Computed values

PBEsol gives the tetragonal Y5NiAu4 (101) surface (No. 123) (d_slab = 3.4 Å) a surface energy of 1.4 J/m2.

rigid-ion Morse (force field) predicts that orthorhombic BaZn2Si2O7 (No. 63) (remark: doubtful: it relaxed to a cell whose proportions differ from the given one's by over 8%) has a volume of 14 Å³/atom. Experiment gives BaZn2Si2O7 (Cmc21) a volume of 13.93 Å³/atom (diffraction).

r2SCAN+rVV10 gives the tetragonal NbMo4Cr (110) surface (No. 123) (d_slab = 8.8 Å) a density of states within about 0.2 eV of the Fermi level of 0.794 states/eV per atom.

HSE06 gives Pt substituting for Si in SiO2 (P6322) (1 in 12) a computed widest gap near the Fermi level of 3.324 eV and a computed gap between filled and empty levels of 2.525 eV. In the lab, undoped SiO2 (phase not stated) shows a band gap of 9.0 eV (indirect).

PBEsol predicts that tetragonal BaScAs (No. 129) has an elastic constant C33 of 21.59 GPa, an elastic constant C44 of 6.15 GPa, a Poisson's ratio (Hill average) of 0.262, a longitudinal speed of sound in a polycrystal of 3.051 km/s, a transverse speed of sound in a polycrystal of 1.734 km/s and an elastic Debye temperature of 181.2 K.

HSE06 predicts that tetragonal Ir5Rh4Co (No. 123) has a computed band gap of 0.0 eV.

vdW-DF2 predicts that an As-on-S substitution (As(S)) in tetragonal Zn4S2SeTe (No. 115) (1 of 8 replaced) (remark: doubtful: it includes the strain energy of another functional's geometry) has a substitution energy of 2.1 eV.

PBEsol predicts that a neutral Ba vacancy (12-fold site) in Ba2SrMg (P4mm) (32-atom cell, from the pure elements) has a formation energy of 0.9 eV.